With r2SCAN+D4, we obtain for cadmium(II) selenide (P4/nmm, no. 129) a Hill shear modulus of 13.54 GPa, a VRH Young's modulus of 35.22 GPa, an elastic stiffness constant C11 of 57.25 GPa, an elastic stiffness constant C12 of 45.65 GPa, an elastic stiffness constant C13 of 22.50 GPa and an elastic stiffness constant C33 of 23.44 GPa. Experiment gives CdSe (P63mc) a shear modulus of 15.29 GPa (polycrystal, 295 K, from pulse-echo speeds of sound) and a Young's modulus of 50 GPa.
Calculations on the (10-10) surface of LiAuF6 (R-3) (5.8 Å film) with HSE06@PBE yield a theoretical Eg (direct) of 2.882 eV.
Calculations on an atomically thin sheet of Pb₂Ge₆S₃Se₅ with GGA-PBE yield an electron effective mass of 0.33 m0.
Calculations on a (110) slab of PbCdNa₂ (F-43m, no. 216) (10.6 Å film) with GGA-PBE yield an average distance from each atom to its closest neighbor of 3.149 Å, a film thickness (nucleus to nucleus) of 8.929 Å and a shortest interatomic distance of 3.077 Å.